r2SCAN+U predicts that CoP2O6 (C2) has a calculated density of 3.06 g/cc.
r2SCAN+U predicts that Li2CoSnO4 (P2/m) has a calculated density of 5.34 g/cc and an energy relative to the most stable decomposition products of 17 meV atom⁻¹.
GGA-PBE gives Mn2Fe3Co4B2 (Cmmm) a calculated density of 7.80 g/cc, an energy relative to the most stable decomposition products of 32 meV atom⁻¹, an atomization energy per atom of 5.20 eV/atom and a density of states at the Fermi level of 0.61 per eV per atom.
r²SCAN predicts that Y3Pd2Si3 (Cmcm) has a net magnetic moment μ of 0.00 Bohr magnetons per atom.
r²SCAN predicts that Zr2OsCu2Al (P-3m1) has a net magnetic moment μ of 0.00 Bohr magnetons per atom.
r²SCAN predicts that CaCuFe2O5 (P21/m) has an average volume per atom of 10.5 Å³/atom.
r²SCAN predicts that Mn5GeO8 (C2) has a formation energy of -1.93 eV/atom.
r²SCAN predicts that Cu2O(OH)F (Cc) has a calculated density of 3.99 g/cc and an atomization energy per atom of 3.82 eV/atom.
r2SCAN+U gives Cd2UF8 (I-42m) (remark: the magnetic order is undecided) a net magnetic moment μ of 0.18 Bohr magnetons per atom.
r²SCAN gives Hf5Zr4C (P63/mmc) a net magnetic moment μ of 0.00 Bohr magnetons per atom.
HSE gives Na2SnSe2S (Cc) a calculated smallest direct gap of 2.22 eV.
r2SCAN+U predicts that Cs2MnO3 (Cmcm) has a formation energy of -1.77 eV/atom.
In the lab, MnO2 (P42/mnm) shows a band gap of 0.26 eV (powder). PBEsol+U+V (U and V by linear response) gives MnO2 (P2/m) (element: Mn) a DFT+U+V bandgap E_g (PBEsol functional) of 1.58 eV.
r2SCAN+rVV10 gives Cs2Hg6S7 (P42nm) a net magnetic moment μ of 0.00 Bohr magnetons per atom.
r²SCAN gives Cs2TlBiI6 (Fm-3m) a net magnetic moment μ of 0.00 Bohr magnetons per atom.
Measurements on Ba2CrO4 (Pna21) find a volume of 16.76 Å³/atom (diffraction). r²SCAN predicts that Ba2CrO4 (Pnma) has an average volume per atom of 16.9 Å³/atom.